DFT results

Q: What does rSCAN give for tetragonal barium yttrium titanium oxide BaYTi$_{2}$O$_{6}$ in No. 123 (remark: doubtful: it includes the strain energy of another functional's geometry)?
A: The formation energy is -3.46 eV/atom.

Q: What does r2SCAN meta-GGA give for hexagonal potassium cobalt bromide KCoBr$_{3}$ in No. 194 (↑↓↑↓ spin stacking of (0001) planes)?
A: The lattice parameter a is 7.291 angstrom, the cell parameter along the c axis is 6.192 angstrom, the ρ$_{calc}$ is 3.934 g/cc and the mean nearest-neighbour (NN) spacing is 2.787 angstrom.

Q: What does r2SCAN meta-GGA give for L10 AuCu in P4/mmm (-1.5% biaxial strain in the (100) plane)?
A: The atomic volume is 14.4 Å3/atom.
As measured, unstrained AuCu (P4/mmm) has a volume of 14.39 Å³/atom (diffraction).

Q: What does DFT (PBEsol) give for Mg2ZnBN3 in P63/mmc (-0.75% biaxial strain in the (0001) plane)?
A: The atomic volume is 11.9 Å3/atom.

Q: What does PET-OMat-S (machine-learned potential) give for orthorhombic intermetallic Co$_{3}$PtCu$_{3}$ in No. 44 (remark: without LO-TO splitting)?
A: The highest phonon wavenumber at q = 0 (without LO–TO splitting) is 256 cm^-1.

Task: estimate the PET-OMat-S (machine-learned potential) result for Fe2CoPd3Ni2 in R3m.
Answer: atomic volume 13.0 Å3/atom

Task: estimate the r2SCAN meta-GGA result for monoclinic intermetallic Ba$_{3}$In$_{2}$Bi$_{4}$ in No. 12.
Answer: calculated band-gap energy 0.00 eV

Q: What does DFT (PBEsol) give for rhombohedral lead cadmium telluride Pb$_{3}$CdTe$_{4}$ in No. 166 ((0001) biaxial strain, ε = -1.2%)?
A: The atomic volume is 31.3 Å3/atom.

Q: What does PET-OMAD-S (machine-learned potential) give for tetragonal intermetallic AgZn$_{5}$ in No. 123?
A: The lowest q = 0 optical phonon frequency ν$_{opt}$ (minus sign if imaginary) is 51.60 cm^-1.

Q: What does r2SCAN meta-GGA give for monoclinic zirconium niobium carbide Zr$_{5}$NbC$_{5}$ in No. 12 (+1.5% [001] uniaxial strain)?
A: The DOS within ~0.4 eV of E$_{F}$ is 0.315 states/eV per atom, the strain energy per atom is 3.339 meV atom⁻¹ and the σ$_{uniaxial}$ (tensile > 0) is 5.155 GPa.

Q: What does WC give for hexagonal thallium cobalt chloride TlCoCl$_{3}$ in No. 194 (parallel spin alignment)?
A: The net magnetic moment μ is 0.60 μB per atom.

Task: estimate the r2SCAN meta-GGA result for InAl2Sb3 in Imm2.
Answer: atomic volume 31.3 Å3/atom

Q: What does DFT-LDA give for La4Li4SiGe3 in C2 (on the lattice of La4Zn4SiGe3)?
A: The DOS within ~0.4 eV of E$_{F}$ is 0.872 states/eV per atom.

Q: What does r2SCAN meta-GGA give for orthorhombic AgSbSe in No. 62 (+0.8% [001] uniaxial strain)?
A: The strain energy per atom is 0.147 meV atom⁻¹ and the σ$_{uniaxial}$ (tensile > 0) is 0.199 GPa.

Q: What does HLE17 give for monoclinic magnesium cadmium zinc telluride Mg$_{2}$CdZnTe$_{4}$ in No. 8 (under uniaxial strain of -1.5% in the [001] direction, other dimensions fixed)?
A: The hole effective mass (harmonic mean over directions) is 0.475 m_0.

Q: What does SevenNet-0 (machine-learned potential) give for tetragonal Lu$_{2}$SbO$_{2}$ in No. 139?
A: The c$_{44}$ is 12.61 GPa, the isotropic Poisson ratio (VRH) is 0.349, the longitudinal wave speed c$_{L}$ in a polycrystal is 3.262 km/s, the v$_{t}$ (polycrystal) is 1.571 km/s and the θ$_{D}$^el is 198.0 K.

Q: What does SCAN give for tetragonal calcium lanthanum indium silicide Ca$_{2}$LaInSi in No. 107?
A: The DOS within ~0.2 eV of E$_{F}$ is 0.956 states/eV per atom.

Q: What does OFR2 give for rhombohedral intermetallic Ta$_{6}$Zr$_{6}$PdPt$_{3}$ in No. 146 (in the Ta$_{6}$Nb$_{6}$PdPt$_{3}$ lattice)?
A: The calculated band-gap energy is 0.00 eV.

Task: estimate the LAK result for cubic strontium iron niobium oxide Sr$_{2}$FeNbO$_{6}$ in No. 225.
Answer: highest spin magnetic moment among all atomic sites 4.171 μ_B

Task: estimate the PET-OMAD-S (machine-learned potential) result for triclinic Cu$_{2}$ZnCdGa$_{2}$S$_{6}$ in No. 1 ((001) biaxial strain, ε = +2.4%).
Answer: atomic volume 20.0 Å3/atom

Q: What does r2SCAN meta-GGA give for rhombohedral silver lead molybdenum oxide Ag$_{2}$PbMo$_{2}$O$_{8}$ in No. 166?
A: The ρ$_{calc}$ is 6.272 g/cc, the mean nearest-neighbour (NN) spacing is 1.907 angstrom, the lattice parameter a is 6.007 angstrom, the cell parameter along the c axis is 18.88 angstrom and the average distance from the Ag site to its 4 nearest neighbors is 2.415 angstrom.

Q: What does DFT-LDA give for hexagonal neptunium iodide NpI$_{3}$ in No. 176 (remark: not the ground state)?
A: The net magnetic moment μ is 1.00 μB per atom.

Q: What does DFT (PBEsol) give for hexagonal intermetallic RhCu$_{7}$ in No. 187 (under an applied pressure of 10 GPa)?
A: The DOS within ~0.2 eV of E$_{F}$ is 0.386 states/eV per atom.

Q: What does r2SCAN meta-GGA give for monoclinic intermetallic SrPdIn$_{3}$Ga in No. 8 (-1% [010] uniaxial strain)?
A: The distance from palladium to the furthest atom in its first coordination sphere is 2.820 angstrom.

Q: What does HSE06 hybrid DFT give for monoclinic ordered Ge$_{0.75}$Si$_{0.25}$ in No. 11 ((001) biaxial strain, ε = -2%)?
A: The calculated band-gap energy is 0.37 eV.

Q: What does MACE-MPA-0 (machine-learned potential) give for tetragonal intermetallic Sc$_{3}$CoPt$_{2}$ in No. 123?
A: The lowest q = 0 optical phonon frequency ν$_{opt}$ (minus sign if imaginary) is 66.36 cm^-1.

Q: What does MACE-MPA-0 (machine-learned potential) give for orthorhombic barium copper titanium sulfide BaCu$_{2}$TiS$_{4}$ in No. 23 (under an applied pressure of 3 GPa)?
A: The atomic volume is 21.6 Å3/atom.

Q: What does r2SCAN meta-GGA give for MgZn3Po4 in P-43m?
A: The compression modulus is 39 GPa.

Task: estimate the HSE06+D3(BJ) result for SO3 in P21/c (+6.75% shear strain between [001] and [010]).
Answer: strong-absorption onset (α = 10 μm⁻¹) 8.468 eV, 589 nm reflectivity 5.796 %, refractive index at a wavelength of 589 nm 1.634, imaginary part of the refractive index at 589 nm 0.000, refractive index at a wavelength of 193 nm 1.802 and imaginary part of the refractive index at 193 nm 0.000

Task: estimate the MN15-L result for infinite-layer SrCuO2 in P4/mmm (-3.6% biaxial strain in the (100) plane, other dimensions held).
Answer: DOS within ~0.2 eV of E$_{F}$ 0.159 states/eV per atom and average electron speed at the Fermi level 7.426 10⁵ m/s

Task: estimate the r2SCAN+rVV10 result for W2Mo2SeTe7 in P3m1 (remark: doubtful: it includes the strain energy of another functional's geometry).
Answer: formation energy -0.23 eV/atom

Task: estimate the HSEsol result for MgCd2Te3 in Cm (on the lattice of MgZn2Te3).
Answer: calculated band-gap energy 2.53 eV